BaCa2NP (P4/mmm) (at 4.5 GPa) was studied in PET-OMAD-S (machine-learned potential), where its volume equals 22.3 Å³ per atom. NaNbWO6 (P-421m) (-0.5% biaxial strain in the (001) plane) was studied in DFT-HSE06, where its lattice constant a equals 4.714 Å, its lattice constant c equals 10.02 Å, its density equals 5.903 g/cm³, its mean distance to the nearest neighbour equals 1.900 Å, its shortest distance from Nb to its first shell of neighbours equals 1.887 Å and its longest distance from Nb to its first shell of neighbours equals 2.056 Å. FeSc2SrO6 (No. 148) was studied in CHGNet 0.3.0 (machine-learned potential), where its lowest optical phonon at the zone centre (negative if imaginary) equals 63.77 cm⁻¹. Ni4VMg3 (No. 166) (-2.4% [11-20] uniaxial strain, lateral dimensions fixed) was studied in DFT-PBEsol, where its density of states within about 0.2 eV of the Fermi level equals 0.795 states/eV per atom, its energy relative to the unstrained cell equals 5.098 meV/atom and its uniaxial stress, positive in tension equals -5.253 GPa. Within PBEsol+DMFT, SrMnZnAs (P4/nmm) (on the lattice of SrMnZnP) is found to have a largest lasting moment of a d shell in the paramagnet of 2.126 μB and a largest instantaneous moment of a d shell of 2.727 μB. Al5Ni (No. 164) was studied in WC, where its volume equals 14.9 Å³ per atom. ZnPb2SSe2 (No. 107) was studied in DFT-r2SCAN, where its volume equals 25.7 Å³ per atom. Within DFT-HSE06, FeRbF6 (No. 148) is found to have a mean electron effective mass of 3.00 electron masses. Within B3LYP, beta-gallium selenide (-0.5% strain applied along the [0001] axis) is found to have a theoretical band gap of 2.17 eV. Experiment gives unstrained GaSe (P63/mmc) a band gap of 2.0 eV. Within PET-OMat-S (machine-learned potential), Pd3Sc2Y (No. 123) (pressure: 2.5 GPa) is found to have a volume of 18.9 Å³ per atom. MgZnPbCrO6 (R3) was studied in PET-OMat-S (machine-learned potential) (remark: doubtful: this method may have relaxed the cell to another structure than the given one), where its lowest optical phonon at the zone centre (negative if imaginary) equals -155.9 cm⁻¹. Ru2IrO6 (P-3m1) was studied in DFT-HSE06 (remark: doubtful: it includes the strain energy of another functional's geometry), where its formation energy equals -0.69 eV per atom. Sn2Cu4Sr (No. 140) ((001) in-plane biaxial strain of -1.2%) was studied in PET-MAD-S 1.6 (machine-learned potential), where its volume equals 18.1 Å³ per atom. Within LAK, Ru2Si (No. 194) (remark: doubtful: it includes the strain energy of another functional's geometry) is found to have a formation energy of -0.12 eV per atom. Al5Co4Mo (No. 123) ((100) in-plane biaxial strain of -2%) was studied in DFT-PBEsol, where its energy relative to the unstrained cell equals 6.950 meV/atom and its mean in-plane stress, positive in tension equals -4.439 GPa. Si4NbC3N2 (R-3m) was studied in SevenNet-0 (machine-learned potential), where its lowest optical phonon at the zone centre (negative if imaginary) equals -193.6 cm⁻¹.